At the r2SCAN meta-GGA level, Ge3 Si3 Sn4 in Imm2 shows a formation energy per atom of 0.1 eV per atom.

At the GFN1-xTB (tight binding) level, Mg1 Pb3 Se4 in R-3m shows a GH of 31.17 GPa, a VRH-averaged elastic modulus E of 82.88 GPa, an elastic stiffness constant C11 of 114.0 GPa, an elastic stiffness constant C12 of 57.58 GPa, an elastic stiffness constant C13 of 68.49 GPa and an elastic stiffness constant C33 of 112.6 GPa.

At the WC level, rutile SnO2 (+1.5% biaxial strain parallel to (100)) shows a total energy per atom referenced to zero strain of 4.400 meV atom⁻¹ and an average in-plane stress (tensile positive) of 3.869 GPa.

At the HSEsol level, Si1 Sr2 Zn1 in Amm2 shows a bulk modulus B0 of 35 GPa.

At the PET-OMat-S (machine-learned potential) level, Bi2 Mn1 in Pnnm (remark: not the ground state) shows a bulk modulus B0 of 52 GPa.

At the LAK level, Os7 Re1 in P-6m2 (remark: doubtful: it includes the strain energy of another functional's geometry) shows a mixing enthalpy (reference states: Re and Os, both in space group P63/mmc) of -52.01 meV atom⁻¹.

According to r2SCAN meta-GGA, O6 Pd1 Pt2 Sr1 in Cmmm (+1.5% biaxial strain parallel to (100)) has a total energy per atom referenced to zero strain of 5.495 meV atom⁻¹ and an average in-plane stress (tensile positive) of 4.594 GPa.

According to r²SCAN+rVV10, F8 In2 Ta1 in C2/m has a ρ_calc of 5.447 g cm⁻³, a mean nearest-neighbour distance of 1.955 Å, a cell length a of 13.89 Å, a cell parameter along the b axis of 5.018 Å and an average distance from the In site to its 4 nearest neighbors of 2.396 Å.

At the DFT (PBEsol) level, Li2O in P42/mnm (+2% biaxial strain in the (001) plane) (remark: without LO-TO splitting) shows a top zone-centre optical mode of 667 cm^-1. As measured, unstrained Li2O (antifluorite, Fm-3m) has a highest zone-centre phonon of 520 cm⁻¹ (powder, Raman spectroscopy).

At the PET-OMat-S (machine-learned potential) level, monoclinic CoAs2 shows an atomic volume of 16 Å³/atom. When it is measured, the volume is 15.42 Å³/atom (diffraction).

According to HSE12s, Au2 Hf1 Ti1 in P4mm has a DOS near EF (about ±0.2 eV) of 0.422 states/eV per atom and an avg. Fermi velocity vF of 5.316 10⁵ m/s.

At the HSE06 hybrid DFT level, InSb-IV in Cmcm (uniaxial ε_[001] = +2.4%, ε⊥ = 0) shows a computed electronic band gap of 0.0 eV. As measured, unstrained InSb (ZnS type, F-43m) has a band gap of 0.17 eV (298 K).

According to MS0, Ba1 Ca2 Mg6 Sb6 in P-31m has an electron effective mass m* of 0.31 m0.

According to RPA@r²SCAN, Hf1 Ir1 Li1 Sn1 in F-43m has a formation energy per atom of -0.8 eV per atom.

According to r2SCAN meta-GGA, rhombohedral GeTe (-0.8% biaxial strain parallel to (10-10)) has a wavenumber of the lowest-lying optical phonon at the Brillouin zone centre (negative if imaginary) of 96.86 cm^-1, an average κL at 300 K of 3.489 W/m·K, a lattice thermal conductivity κ⊥ (normal to c) at 300 K of 4.177 W/m·K, a c-axis phonon thermal conductivity κph at T = 300 K of 2.112 W/m·K and an orientation-averaged phonon thermal conductivity at 300 K for isotopically pure material of 3.585 W/m·K. Experiment gives unstrained GeTe (R3m) a thermal conductivity of 4.4 W/(m K), a thermal conductivity of 1.75 W/(m K) (polycrystal, 295 K, less the electrons' part, laser flash) and a thermal conductivity of 5.9 W/(m K).

According to DD-r²SCANH, Cd1 K2 O4 Zr1 in I-4 has a computed electronic band gap of 5.8 eV.

At the HSE06 hybrid DFT level, Li1 Nb1 O6 Sc2 in R3 (+4.5% biaxial strain parallel to (0001)) shows a computed electronic band gap of 5.2 eV.

According to r2SCAN meta-GGA, Bi1 F6 Ni1 Rb1 in P3 (remark: doubtful) has a direction-averaged hole mass mh (harmonic mean) of 8.273 m0.

At the r2SCAN meta-GGA level, Au1 Cu1 Si2 Sr1 in I-4m2 (-1.6% axial strain in the [001] direction) shows a DOS near EF (about ±0.2 eV) of 0.301 states/eV per atom, a total energy per atom referenced to zero strain of 1.908 meV atom⁻¹ and a uniaxial stress (+ tensile, − compressive) of -2.096 GPa.

According to r2SCAN meta-GGA, Cd1 S3 Te1 Zn3 in P3m1 has a formation energy per atom of -0.8 eV per atom.

According to DFT (PBEsol), In1 K1 Mg2 S4 in I-42m has a wavenumber of the lowest-lying optical phonon at the Brillouin zone centre (negative if imaginary) of 83.51 cm^-1, a direction-averaged optical dielectric constant of 4.670, an isotropically averaged refractive index n(λ → ∞) of 2.161 and a linear birefringence (e-ray index minus o-ray index) of -0.048.

According to HSE06 hybrid DFT, BaMgYWO6 in Cm has a Debye characteristic temperature from elastic data of 460.1 K.

According to DFT (PBEsol), Al1 F5 Li2 in P4/mmm has a formation energy per atom of -3.0 eV per atom.

At the PET-OMat-S (machine-learned potential) level, Ag1 Cu1 In2 Te4 in I-42m (+2% biaxial strain parallel to (001)) (remark: without LO-TO splitting) shows a top zone-centre optical mode of 158 cm^-1.